Simulation summary

Task: estimate the an NMR calculation (GIPAW in r2SCAN-L) result for Be2PH in Cmcm (element: P).
Answer: Ω_max(³¹P) 45 ppm

Task: estimate the HSE06 result for rock-salt SrTe in Fm-3m.
Answer: computed smallest direct band-gap energy Eg,dir 3.26 eV
Measurements on it find a smallest direct gap of 3.6 eV (optical spectroscopy).